DFT results

crystal, space group, case, measured, functional, remark, highest phonon wavenumber at q = 0 (without LO–TO splitting) [cm^-1]
S, "Cmme, #67", under 1 GPa, S (Fddd) at ambient pressure: highest zone-centre phonon 476.8 cm⁻¹ (vibrational spectroscopy below 20 K), r²SCAN+D3(BJ), without LO-TO splitting, 753
CuGa3P2S2, "P-4m2, #115", -, -, MACE-MPA-0 (machine-learned potential), without LO-TO splitting, 346
B2La2NiPtRh4, "I4/mmm, #139", -, -, HSE, without LO-TO splitting, 607
W2Al, I4/mmm, -, -, HSEsol+SOC, without LO-TO splitting, 358
NbPtRu2, "P4/mmm, #123", +3.38% [100]/[001] shear strain, -, HSE, without LO-TO splitting, 238
SnSi3C2Ge2, Pmm2, -, -, GGA-PBEsol, without LO-TO splitting, 787
β-NaFeO2-type MgN2Si, -, uniaxial strain ε = +1.2% along [100], "unstrained MgN2Si (wurtzite-derived orthorhombic, Pna21): highest zone-centre phonon 1026 cm⁻¹ (powder, Raman)", GGA-PBEsol, without LO-TO splitting, 944
CdCu2SeSnTe3, "Cm, #8", "uniaxial ε_[010] = +3%, ε⊥ = 0", -, r²SCAN, without LO-TO splitting, 197